Simulation summary

Within revTPSS, CuGaS2 (R-3m) (+1.5% biaxial strain in the (0001) plane) is found to have a density of states within about 0.2 eV of the Fermi energy of 0.331 states/eV per atom and a Fermi velocity averaged over the Fermi surface of 3.986 10⁵ m/s.

MgCdSeTe (Pmm2) was studied in MS2, where its CBM effective mass equals 0.16 m_e.

ZrCo3B2 (P6/mmm) was studied in DFT-PBEsol, where its density equals 7.997 g/cm3, its mean nearest-neighbour distance equals 2.169 Å, its lattice constant a equals 4.791 Å, its c lattice constant equals 3.026 Å and its mean distance d_avg of the 20 nearest atoms from the Zr site equals 2.832 Å. In experiments on ZrCo3B2 (P6/mmm), a = 4.863, c = 3.043 Å (diffraction).

CaGaAlTe4 (I222) was studied in HSE06@PBE (remark: doubtful), where its calculated Eg equals 1.1 eV.

Within PBEsol+D3, α-Ga4GeO8 is found to have a calculated minimum direct energy gap of 2.288 eV.

Mn3NiN (P4/mmm) was studied in DFT-PBEsol, where its density of states within about 0.2 eV of the Fermi energy equals 0.940 states/eV per atom, its degree of spin polarisation around EF equals 48.72 % and its largest on-site spin moment equals 2.731 Bohr magnetons.

LaLuAl2O6 (R32) (+1.2% biaxial strain in the (0001) plane) was studied in DFT-PBE, where its hole conductivity effective mass (directional harmonic mean) equals 0.933 m_e, its E_strain equals 3.962 meV/atom and its mean in-plane stress σ∥ (positive = tensile) equals 5.186 GPa.

NaSn2As2 (R-3m) (-1.2% uniaxial strain along [1-100]) was studied in DFT-PBEsol, where its c lattice constant equals 27.55 Å, its density equals 5.395 g/cm3, its mean nearest-neighbour distance equals 2.750 Å, its minimum first-shell distance around Na equals 3.061 Å, its largest Na–ligand distance in the first coordination shell equals 3.076 Å and its mean transverse normal strain equals 0.378 %. Measurements on unstrained NaSn2As2 (rhombohedral layered Zintl phase, R-3m) find a = 4, c = 27.562 Å (hexagonal setting, powder XRD).

In2B2P3Sb (Amm2) was studied in PET-OMat-S (machine-learned potential) (remark: doubtful: it relaxed to a cell whose proportions differ from the given one's by over 8%), where its bulk elastic modulus equals 74 GPa.

Within DFT (LDA), Ga2NP (R3m) is found to have a ΔHf of -0.3 eV/atom.

ZrNi2Sb (P6_3/mmc) was studied in SevenNet-0 (machine-learned potential), where its Voigt–Reuss–Hill shear modulus equals 31.51 GPa, its aggregate Young's modulus Y (VRH) equals 88.00 GPa, its elastic stiffness c11 equals 177.5 GPa, its elastic stiffness c12 equals 139.8 GPa, its elastic stiffness c13 equals 107.9 GPa and its elastic stiffness c33 equals 211.1 GPa.

Within DFT (LDA), GST124 (GeSb2Te4) (R3m) (remark: doubtful: it includes the strain energy of another functional's geometry) is found to have a total energy with respect to the I-4m2 structure of -92.75 meV/atom.

Within DFT-PBE, CdZnTe2 (P3m1) is found to have a CBM effective mass of 0.06 m_e.

body-centered cubic aluminum was studied in DFT-PBE, where its cell volume per atom equals 17 A^3/atom. When Al (Fm-3m) is measured, the volume is 16.60 Å³/atom (diffraction).

WMoO6 (Cmcm) was studied in HSE06@PBE, where its calculated minimum direct energy gap equals 1.521 eV.

Within DFT-PBE, bismuth-I (at 6 GPa) (remark: doubtful) is found to have a density of states within about 0.2 eV of the Fermi energy of 0.070 states/eV per atom, an isotropically averaged Drude plasma energy of 3.230 eV, a Drude plasma frequency for light polarized in the basal plane of 3.653 eV, an orientationally averaged ρλ figure of merit of 46.02 10⁻¹⁶ Ω m², an in-plane ρλ product of 37.13 10⁻¹⁶ Ω m² and a c-axis resistivity–mean free path product of 88.31 10⁻¹⁶ Ω m².